- GdCl₃ (space group P6₃/m), -1% uniaxial deformation along [0001]: DFT-PBEsol calculated electronic band gap 2.22 eV
- CdAlGaS₄ (space group I-4), (110) plane strained biaxially by -3%: HSEsol calculated electronic band gap 3.30 eV
- In₂GeSiO₇ (space group Cm), +3% biaxial strain in (001), no Poisson relaxation: GW (G0W0@PBE) calculated electronic band gap 3.66 eV
- Sc₂InAlN₄ (space group Cmmm): DFT-PBE calculated electronic band gap 0.93 eV
- PbSiS4 (space group I-4), on the lattice of GeSiS4: GW (G0W0@PBE) calculated electronic band gap 1.25 eV
- cubic pyrochlore Pb₂Ta₂O₇, under 12 GPa pressure: DFT-PBEsol calculated electronic band gap 1.53 eV
- Au₂ZnSnS₄ (space group I-4): vdW-DF-cx calculated electronic band gap 0.00 eV
- In₃GaN₃As (space group Pm), -1.2% uniaxial deformation along [100]: DFT-r2SCAN calculated electronic band gap 0.00 eV
- CdZnSe₂ (space group R3m): HSE06@PBE calculated electronic band gap 1.60 eV [expt.: CdZnSe2 (alloy, F-43m): band gap 2.1 eV (experimental value quoted from Adachi's 2009 compilation)]
- Sn₂GeSi₃N₈ (space group Pm), (001) plane strained biaxially by -0.5%: HSE06@PBE calculated electronic band gap 3.42 eV
- thortveitite-type In₂Si₂O₇, under 5 GPa pressure: PBE0@PBE calculated electronic band gap 5.47 eV
- rhombohedral BiAlO₃, (0001) plane strained biaxially by -1.5%: DFT-r2SCAN calculated electronic band gap 3.37 eV
- Zr₄CN₃ (space group Pm-3m), (001) plane strained biaxially by -1.2%: DFT-PBEsol calculated electronic band gap 0.00 eV
- NbP (space group I41md), +1.6% uniaxial strain along [110]: DFT-r2SCAN calculated electronic band gap 0.00 eV [expt.: unstrained NbP (I41md): band gap 0 eV (a metal, no gap)]
- GeSi₃O₈ (space group Cmmm), -1.5% uniaxial deformation along [010]: HSE06+D3(BJ) calculated electronic band gap 5.74 eV
- orthorhombic GeS (space group Pnma), +3% biaxial strain in the (100) plane: GW (G0W0@PBE) calculated electronic band gap 1.76 eV [expt.: unstrained GeS (orthorhombic, Pnma): band gap 1.65 eV (direct)]